compound & space group & case & method & remark & result & observed \\
\hline
silver zinc zirconium telluride Ag₂ZnZrTe₄ & I4̄, no. 82 & - & HSE & - & calculated lowest direct band-gap energy E_dir 1.841 eV; hole eff. mass (directional harmonic avg.) 0.524 m₀ & - \\
beta-GaS & P63/mmc & +3.6% shear strain between [1-100] and [0001] & DSH & - & calculated lowest direct band-gap energy E_dir 3.301 eV & unstrained GaS (hexagonal, P63/mmc): smallest direct gap 3.05 eV \\
zinc aluminum selenide ZnAl₂Se₄ & P4̄2m, no. 111 & [110] axis strained uniaxially by +1.5% & HISS & - & calculated lowest direct band-gap energy E_dir 3.482 eV; E_strain 1.559 meV atom⁻¹; σ (uniaxial, tension positive) 1.391 GPa & unstrained ZnAl2Se4 (I-4): band gap 3.52 eV (13 K, optical energy gap) \\
TiAuAl intermetallic & F4̄3m, no. 216 & - & HSE & - & calculated lowest direct band-gap energy E_dir 1.245 eV & - \\
LiHTe & P21/m & - & GGA-PBEsol & - & calculated lowest direct band-gap energy E_dir 1.293 eV & - \\
lithium thallium sulfide LiTlS & P3m1, no. 156 & - & QSGW & - & calculated lowest direct band-gap energy E_dir 3.334 eV & - \\
Si₂ClF₅ & I4mm, no. 107 & - & evGW0@PBEsol & - & calculated lowest direct band-gap energy E_dir 7.926 eV & - \\
barium aluminum tantalum oxide Ba₂AlTaO₆ & Fm3̄m, no. 225 & at 5 gigapascals & HSE & - & calculated lowest direct band-gap energy E_dir 4.819 eV & - \\
CsVOBrCl3 & P1 & +1% biaxial strain in the (100) plane & HSE & - & calculated lowest direct band-gap energy E_dir 2.218 eV & - \\
ordered CuIn₀.₅Ga₀.₅S₂ & I4̄, no. 82 & [110] axis strained uniaxially by +0.75% & DD-RSH-CAM & - & calculated lowest direct band-gap energy E_dir 2.234 eV & - \\
Na₂LaO₆I & R3̄, no. 148 & under biaxial strain of -2% in the (112̄0) plane & HSE & - & calculated lowest direct band-gap energy E_dir 4.724 eV & - \\
Zn₂As₃Br & C2/c, no. 15 & - & r²SCAN & - & calculated lowest direct band-gap energy E_dir 1.907 eV & - \\
Ag₂ZnGeS₃Se & Cm, no. 8 & - & HSE & - & calculated lowest direct band-gap energy E_dir 1.418 eV & - \\
ordered In₀.₄Ga₀.₆P₀.₄As₀.₆ & Imm2, no. 44 & under biaxial strain of +1% in the (001) plane & SCAN & - & calculated lowest direct band-gap energy E_dir 0.485 eV & - \\
CsRbK2ZnSb2 & R3m & - & HSE & - & calculated lowest direct band-gap energy E_dir 1.398 eV & - \\
TeSe2 & R-3m & +1% biaxial strain in the (0001) plane & revM06 & doubtful & calculated lowest direct band-gap energy E_dir 1.326 eV & - \\
zinc telluride ZnTe & - & [001] axis strained uniaxially by +1.2% & HSE & - & calculated lowest direct band-gap energy E_dir 2.194 eV & unstrained ZnTe (cubic, F-43m): band gap 2.2 eV (298 K) \\
MgCd₂BiClI₂ & Pm, no. 6 & - & HSE & - & calculated lowest direct band-gap energy E_dir 0.662 eV; hole eff. mass (directional harmonic avg.) 0.211 m₀ & - \\
CuNCO & Cmcm & - & rVV10 & - & calculated lowest direct band-gap energy E_dir 1.867 eV & - \\
scandium aluminum nitride Sc₆AlN₇ & R3̄, no. 148 & - & evGW0@r2SCAN & - & calculated lowest direct band-gap energy E_dir 2.431 eV & - \\
Cu2ZnSnSe4 & I-42m & -2% biaxial strain in the (110) plane & HISS & - & calculated lowest direct band-gap energy E_dir 1.149 eV; E_strain 7.276 meV atom⁻¹; average in-plane stress (tensile positive) -2.557 GPa & unstrained Cu2ZnSnSe4 (I-4): band gap 1.0 eV \\
YLu2F3Br6 & C2/m & +1% uniaxial strain along [001] & r2SCAN-L & - & calculated lowest direct band-gap energy E_dir 4.063 eV & - \\
dolomite-type BaB₂TiO₆ & R3̄, no. 148 & - & r2SCANh & - & calculated lowest direct band-gap energy E_dir 3.932 eV & - \\
ordered In₀.₇₅Al₀.₂₅P₀.₅Sb₀.₅ & Pmm2, no. 25 & - & GGA-PBEsol & doubtful: the gap is so narrow that the bands may be crossed or inverted & calculated lowest direct band-gap energy E_dir 0.081 eV & - \\
ordered Mg₀.₄Zn₀.₆Te & Imm2, no. 44 & - & r2SCAN+rVV10 & - & calculated lowest direct band-gap energy E_dir 2.178 eV & - \\
Cs₃Br₂I & P3̄m1, no. 164 & with the lattice vectors of Cs₃Cl₂I & TASK & - & calculated lowest direct band-gap energy E_dir 6.878 eV & - \\
indium aluminum phosphide InAl₂P₃ & I4̄m2, no. 119 & - & DD-PBE0 & - & calculated lowest direct band-gap energy E_dir 2.418 eV & - \\
RaCd2Sb2 & P-3m1 & at 6 GPa & HISS+SOC & - & calculated lowest direct band-gap energy E_dir 0.846 eV & - \\
potassium gallium silicide KGaSi & P6₃/mmc, no. 194 & - & DFT-LDA & - & calculated lowest direct band-gap energy E_dir 0.664 eV & - \\
calcium indium lead bromide CaIn₂PbBr₆ & R3, no. 146 & - & GGA-PBEsol & - & calculated lowest direct band-gap energy E_dir 2.861 eV & - \\
ordered In₀.₄Ga₀.₂Al₀.₄As & R3m, no. 160 & - & HISS & - & calculated lowest direct band-gap energy E_dir 1.420 eV; hole eff. mass (directional harmonic avg.) 0.196 m₀ & - \\
BiSbTe₃ & P2/m, no. 10 & at 1.5 gigapascals & HSE06+D3(BJ) & - & calculated lowest direct band-gap energy E_dir 0.289 eV & - \\